- CsYZnSe3 in Cmcm: PBE volume 31.2 A^3/atom; vs lab value: volume = 29.82 Å³/atom (153 K, diffraction)
- pyrochlore O<sub>7</sub>V<sub>2</sub>Y<sub>2</sub>: r²SCAN+rVV10 volume 11.3 A^3/atom
- ZnVO<sub>3</sub> (zinc vanadium oxide) in Cmcm: r²SCAN+U volume 13.9 A^3/atom
- Rb<sub>6</sub>Pb<sub>2</sub>EuTe<sub>6</sub> (rubidium lead europium telluride) in R-3: PBE volume 50.0 A^3/atom
- MnSiB in Pmn21, no spin: PBE volume 10.5 A^3/atom
- perovskite F<sub>3</sub>PdRb: PBE volume 16.5 A^3/atom
- Br<sub>4</sub>ClCsSr<sub>2</sub> in I4/mcm: r²SCAN+rVV10 volume 32.7 A^3/atom
- LiRaAs in P63/mmc: r²SCAN+rVV10 volume 29.0 A^3/atom
- Li<sub>2</sub>S<sub>3</sub>Si in Cc: r²SCAN+rVV10 volume 19.2 A^3/atom
- MgZrF<sub>6</sub> (magnesium fluorozirconate) in P-31c: r²SCAN0 volume 13.3 A^3/atom
- intermetallic MnFe<sub>2</sub>IrPt<sub>2</sub> in P4/mmm: PBE volume 13.9 A^3/atom
- PaTiSe<sub>4</sub> (protactinium titanium selenide) in P2/m: r²SCAN+rVV10 volume 26.5 A^3/atom